Simulation summary

At the r2SCAN meta-GGA level, tetragonal V2LuYSe8 (I-4) shows a lattice constant a of 6.391 Å, a lattice constant c of 14.55 Å, a density of 5.574 g/cm³, a mean distance to the nearest neighbour of 2.398 Å, a shortest distance from V to its first shell of neighbours of 2.291 Å and a longest distance from V to its first shell of neighbours of 2.296 Å.
According to r2SCAN meta-GGA, Hf2CrN3 (Immm) (-0.75% biaxial strain in the (001) plane) has a lattice constant a of 3.102 Å, a lattice constant b of 4.446 Å, a lattice constant c of 9.413 Å, a density of 11.54 g/cm³, a mean distance to the nearest neighbour of 2.168 Å and a shortest distance from Cr to its first shell of neighbours of 2.171 Å.
At the r²SCAN+D3(BJ) level, SeIBr (P1) shows a lattice constant a of 5.845 Å, a lattice constant b of 5.868 Å, a lattice constant c of 6.550 Å, a density of 4.246 g/cm³, a mean distance to the nearest neighbour of 2.537 Å and a mean distance from Br to its nearest neighbour of 2.638 Å.
At the HSE06 hybrid DFT level, TiRhAs (F-43m) (+2% uniaxial strain along [111]) shows a lattice constant a of 5.840 Å, a density of 7.529 g/cm³, a mean distance to the nearest neighbour of 2.520 Å, a shortest distance from Ti to its first shell of neighbours of 2.518 Å, a longest distance from Ti to its first shell of neighbours of 2.562 Å and a mean transverse strain of -0.577 %.
At the r2SCAN meta-GGA level, InAlSb2 (P3m1) (-0.75% biaxial strain in the (0001) plane) shows a lattice constant a of 4.453 Å, a lattice constant c of 7.429 Å, a density of 5.016 g/cm³, a mean distance to the nearest neighbour of 2.712 Å, a shortest distance from Sb to its first shell of neighbours of 2.678 Å and a longest distance from Sb to its first shell of neighbours of 2.836 Å.
At the r²SCAN+D3(BJ) level, P2Te3 (C2/m) shows a lattice constant a of 6.759 Å, a lattice constant b of 3.894 Å, a lattice constant c of 10.10 Å, a density of 5.697 g/cm³, a mean distance to the nearest neighbour of 2.753 Å and a mean distance from P to its 6 nearest neighbours of 2.791 Å.
At the r²SCAN+D3(BJ) level, Hf3S3Se2Te (R3) shows a lattice constant a of 6.452 Å, a lattice constant c of 18.68 Å, a density of 6.784 g/cm³ and a mean distance to the nearest neighbour of 2.606 Å.
According to r2SCAN meta-GGA, Nb2In (I4/mmm) has a lattice constant a of 3.498 Å, a lattice constant c of 9.491 Å, a density of 8.599 g/cm³ and a mean distance to the nearest neighbour of 2.873 Å.
According to r2SCAN meta-GGA, monoclinic ZnAu5 (P2/m) (remark: doubtful: two programs disagree under PBEsol) has a lattice constant a of 3.934 Å.
According to r2SCAN meta-GGA, AuCd-type IrMo (-3% uniaxial strain along [001]) has a lattice constant a of 4.467 Å, a lattice constant b of 2.775 Å, a lattice constant c of 4.679 Å, a density of 16.50 g/cm³, a mean distance to the nearest neighbour of 2.708 Å and a shortest distance from Ir to its first shell of neighbours of 2.708 Å. When IrMo (Pmma) is measured, a = 4.429, b = 2.752, c = 4.804 Å (polycrystal, X-ray powder diffraction, on the paper's own axes).
At the r2SCAN meta-GGA level, monoclinic BaHBrCl (Pm) (+0.5% biaxial strain in the (001) plane) shows a lattice constant a of 5.356 Å, a lattice constant b of 5.405 Å, a lattice constant c of 7.550 Å, a density of 3.854 g/cm³, a mean distance to the nearest neighbour of 2.522 Å and a shortest distance from Ba to its first shell of neighbours of 3.252 Å.
According to DFT (PBEsol), trigonal Pb3SnHg4S4 (P3m1) has a lattice constant a of 8.276 Å, a lattice constant c of 5.284 Å, a density of 8.852 g/cm³ and a mean distance to the nearest neighbour of 2.779 Å.
According to r2SCAN meta-GGA, monoclinic aluminum niobate has a lattice constant a of 12.13 Å, a lattice constant b of 3.767 Å, a lattice constant c of 6.482 Å, a density of 4.329 g/cm³, a mean distance to the nearest neighbour of 1.859 Å and a β of the conventional cell of 107.8 °. In experiments on it, a = 12.156, b = 3.735, c = 6.489 Å (X-ray powder diffraction, on the paper's own axes).
According to HSE06 hybrid DFT, monoclinic PtLi2K2O4 (C2/m) (+0.5% uniaxial strain along [001]) has a lattice constant a of 11.79 Å, a lattice constant b of 3.232 Å, a lattice constant c of 6.038 Å, a density of 5.368 g/cm³, a mean distance to the nearest neighbour of 2.068 Å and a shortest distance from O to its first shell of neighbours of 1.834 Å.
At the DFT (PBEsol) level, tetragonal MnSrGe (P4/nmm) (remark: doubtful: the run may have ended in a false, metastable or unconverged electronic or spin state) shows a lattice constant a of 3.973 Å, a lattice constant c of 9.018 Å and a mean distance to the nearest neighbour of 2.662 Å. When it is measured, a = 4.381 Å (powder, neutron diffraction at low temperature).
At the r2SCAN meta-GGA level, trigonal Al3Cu2 (P-3m1) shows a lattice constant a of 4.098 Å, a lattice constant c of 4.990 Å, a density of 4.759 g/cm³ and a mean distance to the nearest neighbour of 2.456 Å. Experimentally, Al3Cu2 (P-3m1) has a = 4.106, c = 5.094 Å (τ3).
According to rVV10, monoclinic nitrosyl chloride (P21/c) has a lattice constant a of 6.188 Å, a lattice constant b of 5.952 Å, a lattice constant c of 8.186 Å, a density of 1.887 g/cm³, a mean distance to the nearest neighbour of 1.559 Å and a β of the conventional cell of 130.1 °.
According to r2SCAN meta-GGA, tetragonal YBaSe2F (P4/mmm) (-1% biaxial strain in the (001) plane) has a lattice constant a of 5.532 Å, a lattice constant c of 4.365 Å, a density of 5.011 g/cm³, a mean distance to the nearest neighbour of 2.684 Å, a shortest distance from Y to its first shell of neighbours of 2.183 Å and a longest distance from Y to its first shell of neighbours of 2.183 Å.
According to HSE06 hybrid DFT, orthorhombic barium hexafluorozirconate (Cmme) has a lattice constant a of 7.670 Å, a lattice constant b of 11.38 Å, a lattice constant c of 5.552 Å, a density of 4.694 g/cm³ and a mean distance to the nearest neighbour of 2.155 Å. In the lab, it shows a = 7.681, b = 11.357, c = 5.511 Å (293 K, diffraction, on the paper's own axes).
According to r2SCAN meta-GGA, In2PAs (P3m1) (-1.2% biaxial strain in the (0001) plane) has a lattice constant a of 4.188 Å, a lattice constant c of 14.02 Å, a density of 5.233 g/cm³, a mean distance to the nearest neighbour of 2.576 Å, a shortest distance from P to its first shell of neighbours of 2.561 Å and a longest distance from P to its first shell of neighbours of 2.566 Å.
At the DFT (PBEsol) level, tetragonal InHfSc2C (P4/mmm) shows a lattice constant a of 4.481 Å, a lattice constant c of 4.483 Å, a density of 7.291 g/cm³ and a mean distance to the nearest neighbour of 2.426 Å.
At the DFT (PBEsol) level, CoAl4 (I4/mmm) shows a lattice constant a of 2.762 Å, a lattice constant c of 18.70 Å, a density of 3.883 g/cm³ and a mean distance to the nearest neighbour of 2.575 Å.
According to r2SCAN meta-GGA, tetragonal InTi3 (I4/mmm) (+2% uniaxial strain along [001]) has a lattice constant a of 4.029 Å, a lattice constant c of 8.946 Å, a density of 5.911 g/cm³, a mean distance to the nearest neighbour of 2.849 Å, a shortest distance from Ti to its first shell of neighbours of 2.849 Å and a longest distance from Ti to its first shell of neighbours of 3.010 Å.
At the r2SCAN meta-GGA level, TaNi (P4/nmm) (-0.75% biaxial strain in the (001) plane) shows a lattice constant a of 3.116 Å, a lattice constant c of 5.829 Å, a density of 14.06 g/cm³, a mean distance to the nearest neighbour of 2.564 Å, a shortest distance from Ni to its first shell of neighbours of 2.564 Å and a longest distance from Ni to its first shell of neighbours of 2.648 Å.
At the r2SCAN meta-GGA level, fct PtCo shows a lattice constant a of 2.674 Å, a lattice constant c of 3.730 Å, a density of 15.81 g/cm³, a mean distance to the nearest neighbour of 2.656 Å, a shortest distance from Co to its first shell of neighbours of 2.656 Å and a longest distance from Co to its first shell of neighbours of 2.674 Å. Measurements on it find a = 2.691, c = 3.684 Å (diffraction). Measurements on PtCo (phase not stated) find a density of 15.74 g/cm³ (annealed, partially ordered).
According to HSE06+D3, F (I4/m) (remark: doubtful: two programs disagree under rVV10) has a lattice constant a of 9.488 Å, a lattice constant c of 3.119 Å and a mean distance to the nearest neighbour of 1.390 Å.
According to r2SCAN meta-GGA, tetragonal Pd4Ag4Ge (I4/mmm) has a lattice constant a of 8.214 Å, a lattice constant c of 4.251 Å, a density of 10.76 g/cm³ and a mean distance to the nearest neighbour of 2.691 Å.
According to r2SCAN meta-GGA, trigonal SnTlScBr6 (P312) (+1.5% uniaxial strain along [1-100]) has a lattice constant a of 7.422 Å, a lattice constant c of 6.951 Å, a density of 4.299 g/cm³, a mean distance to the nearest neighbour of 2.771 Å, a shortest distance from Sc to its first shell of neighbours of 2.662 Å and a longest distance from Sc to its first shell of neighbours of 2.670 Å.
At the r2SCAN meta-GGA level, orthorhombic lanthanum tantalate shows a lattice constant a of 3.952 Å, a lattice constant b of 14.71 Å, a lattice constant c of 5.649 Å, a density of 7.763 g/cm³, a mean distance to the nearest neighbour of 2.021 Å and a shortest distance from O to its first shell of neighbours of 1.896 Å. In experiments on it, a = 3.931, b = 14.793, c = 5.618 Å (diffraction, on the paper's own axes).
At the r2SCAN meta-GGA level, delafossite copper indium oxide (R-3m) (+1% uniaxial strain along [0001]) shows a lattice constant a of 3.299 Å, a lattice constant c of 17.56 Å, a density of 6.332 g/cm³, a mean distance to the nearest neighbour of 1.932 Å, a shortest distance from In to its first shell of neighbours of 2.189 Å and a longest distance from In to its first shell of neighbours of 2.189 Å. As measured, unstrained CuInO2 (delafossite, R-3m) has a = 3.292, c = 17.388 Å.
At the r2SCAN meta-GGA level, tetragonal magnesium orthosilicate (I-42d) (at 3 GPa) shows a lattice constant a of 6.882 Å, a lattice constant c of 6.279 Å, a density of 3.142 g/cm³, a mean distance to the nearest neighbour of 1.727 Å, a shortest distance from O to its first shell of neighbours of 1.631 Å and a longest distance from O to its first shell of neighbours of 1.631 Å. Measurements on Mg2SiO4 (forsterite, Pnma) at ambient pressure find a density of 3.21 g/cm³ (given as specific gravity).
According to HSE06 hybrid DFT, orthorhombic TiNa2K2Te4 (C222) (-1% biaxial strain in the (100) plane) has a lattice constant a of 7.065 Å, a lattice constant b of 14.57 Å, a lattice constant c of 7.223 Å, a density of 3.048 g/cm³, a mean distance to the nearest neighbour of 2.934 Å and a shortest distance from Na to its first shell of neighbours of 3.025 Å.